Calculated properties

At the DFT (PBE) level, FeTa3S6 (iron tantalum sulfide) [P6322] shows a density of 7.88 g/cm3, an energy above the convex hull of competing phases of -5 meV/atom, a cohesive energy per atom of 5.77 eV per atom and a Fermi-level density of states of 0.14 per eV per atom.
According to DFT (r2SCAN), Lu3Pd2Al4 intermetallic [P-62m] has a total magnetic moment per atom of 0.0 μB/atom.
According to r2SCAN+rVV10, chromium(VI) oxide [P4/nmm] has a density of 3.19 g/cm3, an energy above the convex hull of competing phases of 208 meV/atom, a cohesive energy per atom of 4.57 eV per atom and a Fermi-level density of states of 0.19 per eV per atom. Experiment gives CrO3 (Ama2) a density of 2.8 g/cm³ and a cohesive energy of 1733.6 kJ/mol (298 K).
At the hybrid DFT (HSE06) level, LuY2BiO6 (lutetium yttrium bismuth oxide) [R3] shows a volume of 15 Å^3/atom.
At the DFT (PBE) level, BaAu2SnSe4 (barium gold tin selenide) [I222] shows a density of 6.55 g/cm3, an energy above the convex hull of competing phases of -17 meV/atom and a cohesive energy per atom of 3.43 eV per atom.
At the r2SCAN+U level, Ca2FeCrO5 (calcium iron chromium oxide) [Ima2] shows a total magnetic moment per atom of 0.0 μB/atom.
According to DFT (r2SCAN), silicon dioxide [I-4m2] has a total magnetic moment per atom of 0.0 μB/atom.
At the r2SCAN+rVV10 level, KAg2NbSe4 (potassium silver niobium selenide) [Ama2] shows a volume of 29 Å^3/atom.
At the DFT (PBE) level, Ta2ReOs intermetallic [Fm-3m] shows a density of 18.83 g/cm3, an energy above the convex hull of competing phases of 0 meV/atom, a cohesive energy per atom of 8.47 eV per atom and a Fermi-level density of states of 0.65 per eV per atom.
At the DFT (r2SCAN) level, TiMnGe (titanium manganese germanide) [P-62m] shows a highest magnetic moment on any atom of 3.38 μB, a saturation magnetisation μ_0M_s of 0.66 T, an absolute DOS spin polarization at EF of 21 % and an E(lowest non-FM order) − E(FM) of 119 meV per magnetic atom.
At the r2SCAN+rVV10 level, Sc2InCl3F4 [Immm] shows a total magnetic moment per atom of 0.0 μB/atom.
At the r2SCAN+rVV10 level, UO(OH)Cl·H2O [P1] shows a volume of 12 Å^3/atom.
At the r2SCAN+U level, Cs2MgCrF6 (cesium magnesium chromium fluoride) [P4/mmm] shows a volume of 15 Å^3/atom.
According to r2SCAN+rVV10, HgC2F6 [R-3m] has an E_f of -1.5 eV per atom.
According to DFT (r2SCAN), Rb3SiF7 [P4/mbm] has a total magnetic moment per atom of 0.0 μB/atom.
According to DFT (r2SCAN), La2Y4O9 [C2/m] has a total magnetic moment per atom of 0.0 μB/atom.
At the r2SCAN with spin-orbit coupling level, Tl2CdGeTe4 [I-42m] shows a VB-edge spin splitting Δv from r2SCAN of 0.000 meV, an αR (VBM, r2SCAN) of 0.06 eV Å, a r2SCAN share of the spin texture along one axis near the VBM of 50 %, a CBM spin splitting (r2SCAN) of 4 meV and a ΔE_valley (VBM, r2SCAN) of 0.000 meV.
At the r2SCAN+rVV10 level, Cs2AuBrF8 [Immm] shows a volume of 18 Å^3/atom.
At the DFT (r2SCAN) level, sodium hexafluorophosphate [P21/c] shows a bulk modulus B0 of 12 GPa.
According to the Hubbard-I limit (on PBEsol, with multiplets scaled to measurement), Sm3Hg5 intermetallic [Cmcm] has a f-ion valence in the Hubbard-I approximation of 3 and an energy cost of promoting an electron from the occupied bands into the f states within Hubbard-I of 0.6 eV.
At the r2SCAN+U level, Co3F10 (cobalt fluoride) [P-1] shows a density of 3.71 g/cm3 and an energy above the convex hull of competing phases of 32 meV/atom.
At the DFT (r2SCAN) level, Th3PaN (thorium protactinium nitride) [Pm-3m] shows a density of 12.42 g/cm3, a cohesive energy per atom of 6.37 eV per atom and a Fermi-level density of states of 1.078 per eV per atom.
According to DFT (PBE), BaNdCuS3 (barium neodymium copper sulfide) [Cmcm] has a density of 4.95 g/cm3 and an energy above the convex hull of competing phases of -66 meV/atom.
At the r2SCAN+rVV10 level, thorium nitride bromide [P4/nmm] (without spin polarization) shows an E_f of -2.3 eV per atom.